| Crystal | Space group | Case | expt. | Method | Theoretical bandgap [eV] |
|---|---|---|---|---|---|
| hcp Rh | P63/mmc | (0001) surface, 4.3 Å film | bulk Rh (Fm-3m): band gap 0 eV (a metal, no gap) | GGA-PBEsol | 0.00 |